First-principles data

Crystal	Space group	System	measured	Functional	Computed band gap [eV]
ordered Cd0.5Zn0.5Se (11-20)	R3m	slab thickness = 4.2 Å	bulk Cd0.5Zn0.5Se (alloy, F-43m): band gap = 2.1 eV (experimental value quoted from Adachi's 2009 compilation)	HSE06@PBE	2.95
ordered Cd0.75Hg0.25Te	Cm	-	Cd0.75Hg0.25Te (alloy, F-43m): optical gap = 1.15 eV (film, electrodeposited as x = 0.72, annealed at 300 C with Hg loss, optical absorption)	DFT-PBE	0.32
Au1 Li1 Sn1 (11-20)	P6_3/mmc	slab thickness = 4.7 Å	-	DFT-PBE	0.00
ordered PdGe0.5Si0.5 (010)	P2_1/m	slab thickness = 6.9 Å	-	DFT-PBEsol	0.00